Calculated properties

As measured, HfGeO4 (I41/a) has a volume of 10.34 Å³/atom (diffraction). At the WC level, HfGeO₄ (Cmmm) shows a volume of 11 Å³/atom.
At the DFT-r2SCAN level, Pb3GeSn2 (Imm2) (+3% biaxial strain in the (010) plane) shows a density of states within about 0.2 eV of the Fermi level of 0.190 states/eV per atom and a mean in-plane stress, positive in tension of 2.034 GPa.
According to PBE+D3(BJ), Mo₃WS₈ (Imm2) (-1% (010) biaxial strain) has a longest distance from S to its first shell of neighbours of 2.399 Å and a strain normal to the (010) plane of 0.346 %.
According to DFT-PBEsol, rock-salt YSe (Fm-3m) (-3% biaxial strain in the (001) plane) (remark: without LO-TO splitting) has a highest zone-center phonon of 254 cm-1.